{"compound": "ordered Zr₀.₅Ti₀.₅GeO₄", "space_group": "Immm", "system": "at 5 GPa", "method": "hybrid DFT (HSE06)", "remark": "without LO-TO splitting", "highest zone-center phonon frequency [cm⁻¹]": 868}
{"compound": "Ta₄N₃", "space_group": "I4/mmm", "system": "+2.4% uniaxial strain along [001]", "method": "PET-OMat-S (machine-learned potential)", "remark": "without LO-TO splitting", "highest zone-center phonon frequency [cm⁻¹]": 562}
{"compound": "V4CoAg", "space_group": "P4/mmm", "method": "DFT (r2SCAN)", "remark": "without LO-TO splitting", "highest zone-center phonon frequency [cm⁻¹]": 311}
{"compound": "chalcostibite CuSbS2", "space_group": "Pnma", "lab value": "CuSbS2 (chalcostibite, Pnma): highest zone-centre phonon = 335 cm⁻¹ (film, Raman)", "method": "SevenNet-0+D3(BJ) (machine-learned potential)", "remark": "without LO-TO splitting", "highest zone-center phonon frequency [cm⁻¹]": 330}